| compound | space group | system | functional | remark | result | observed |
|---|---|---|---|---|---|---|
| CO2 | #12 | - | r2SCAN+rVV10 | doubtful | harmonic mean of the directional hole effective masses 1.969 mₑ | - |
| V4ZnAlC2 | P-6m2 | +3% uniaxial strain along [1-100] | r2SCAN | - | volume per atom 12.0 Å³/atom | - |
| stannite Cu2CdGeSe4 | #121 | +2.4% uniaxial strain along [110], other dimensions held | HSE06 | - | computed Eg 0.77 eV | unstrained Cu2CdGeSe4 (tetragonal stannite, I-42m): band gap = 1.2 eV (single crystal, 300 K, optical absorption) |
| ScTi4Tl5 | #123 | - | PBEsol | - | volume per atom 19.7 Å³/atom | - |